Simulation summary

MgZnO2 [P3m1, #156], neutral Zn antisite on the Mg site (site 2 of 2), 32-site supercell, all Δμ = 0 relative to the elemental phases by PBEsol+D3(BJ) (remark: doubtful: it includes the strain energy of another functional's geometry) -> formation energy 2.40 eV
A15 trichromium silicide, Ga on the Si site, site fraction 1/8 by vdW-DF-cx -> electronic density of states near the Fermi level (within about 0.4 eV) 0.695 states/eV per atom
Ag (silver), film with its surfaces parallel to the (10-10) planes, approximately 10 Å thick, with Au on the outermost Ag sites by GGA-PBEsol -> electronic density of states near the Fermi level (within about 0.2 eV) 0.280 states/eV per atom
ZnSnO3 (zinc metastannate) [C2/m, #12], (001) face, d_slab = 5.9 Å by GGA-PBEsol -> average distance from each atom to its closest neighbor 1.935 Å, vertical distance between the film's topmost and bottommost nuclei 4.719 Å, shortest interatomic contact 1.880 Å
PbRuO4 [P-421m] by MACE-MPA-0 (machine-learned potential) (remark: without LO-TO splitting) -> ω_max(Γ) 573 cm-1
ErTaO4 (erbium tantalate) [I-4m2, #119] by SevenNet-l3i5 (machine-learned potential) (remark: without LO-TO splitting) -> ω_max(Γ) 682 cm-1
1T-hafnium disulfide [P-3m1, #164] by optB88-vdW -> calculated band-gap energy 1.08 eV [experiment: band gap 1.9 eV]
ZnTiIr2 [Fm-3m, #225], W on the Ti site, 25% W doping by WC (remark: doubtful) -> electronic density of states near the Fermi level (within about 0.4 eV) 0.590 states/eV per atom
Pb2SeTe [P4mm, #99], neutral Pb vacancy (next to 4 Se and 2 Te), 32-atom supercell by r²SCAN -> average outward displacement of the defect's nearest neighbors 0.061 Å, maximum host-atom displacement Δr_max 0.128 Å
Be2BiI [P3m1], (11-20) surface, 8.2 Å film by HSE06+D3(BJ) (remark: doubtful: the cells may differ in a second way, such as a distortion that only some of them made, so their differences needn't come from the stated change) -> ionization potential (IP) 4.45 eV
InAs (indium arsenide), film with its surfaces parallel to the (110) planes, slab thickness of about 13 Å by HSE -> calculated Eg^dir 1.213 eV
beta-Zr2N2S by GGA-PBEsol -> lattice constant a 3.596 Å, c 12.72 Å [experiment: a = 3.602, c = 12.817 Å (powder, diffraction)]
WGeSi [C2/m, #12], In on the Ge site, site fraction 1/12 by SevenNet-l3i5 (machine-learned potential) -> substitution energy 1.52 eV
GaAl3N4 [Cm, #8], (010) face, d_slab = 6.3 Å by GGA-PBE -> ionization potential (IP) 5.83 eV
LaYTa2O8 [C2], neutral Ta vacancy (site 1 of 2), 24-atom cell by AM05 -> total spin magnetic moment of the cell 5 Bohr magnetons, largest local spin magnetic moment μ_spin 1.085 Bohr magnetons
B2 LiMg [Pm-3m] by PET-OMAD-S (machine-learned potential) -> volume per atom 19.8 Å3/atom
SnHfSiO6 [P2, #3] by RPBE -> electron effective mass 1.03 m₀
Mg2BeZn2S5 [R3m, #160], As on the S site (next to 1 Be and 3 Zn), site fraction 1/20 by PET-OMat-S (machine-learned potential) -> substitution energy 2.45 eV
Mg2SnSiN4 [I-4] by HSE -> calculated Eg^dir 3.569 eV
LiBiI4 [Imma] by r²SCAN -> ΔHf -0.96 eV atom⁻¹
Li2MgZrO4 [I-4m2, #119], (100) face, d_slab = 8.4 Å by r²SCAN -> conduction band minimum below the vacuum level 1.17 eV
SnGeO4 [P21/c] by RPBE (remark: doubtful: it includes the strain energy of another functional's geometry) -> ΔHf -1.35 eV atom⁻¹
IrCoNiSi6 [P3m1, #156], (11-20) face, d_slab = 7.7 Å by GGA-PBEsol -> specific surface energy 1.62 J/m²
SnSi2Ge3 [I-4m2, #119], (100) face, H-capped slab of thickness 8.1 Å by r²SCAN -> ionization potential (IP) 4.47 eV
Ga3Se2S, isolated sheet by GGA-PBEsol -> ionization potential (IP) 5.98 eV
Rh2Bi [Fm-3m], neutral Bi vacancy, 24-atom cell by GGA-PBEsol -> electronic density of states near the Fermi level (within about 0.4 eV) 0.773 states/eV per atom
HfPtS2Se2 [Pm, #6] by HSE06@PBE -> calculated band-gap energy 1.00 eV
PtSe [P42/m, #84] by r²SCAN -> calculated band-gap energy 0.28 eV
Ge2SeS, sheet by WC -> ionization potential (IP) 4.54 eV
CoPd2Ni [Pmm2, #25], (110) face, d_slab = 10.6 Å by RPBE (remark: doubtful: it includes the strain energy of another functional's geometry) -> specific surface energy 1.20 J/m²
boron carbide (B13C2), neutral C antisite on the B site (next to 5 B and 1 C), 30-atom supercell by rSCAN (remark: doubtful: the average over energy may be far from the value at the Fermi level itself, and can even change the other way) -> electronic density of states near the Fermi level (within about 0.4 eV) 0.137 states/eV per atom
SiH [P-3m1], sheet, 2 layers by r2SCAN+D3(BJ) -> calculated band-gap energy 2.38 eV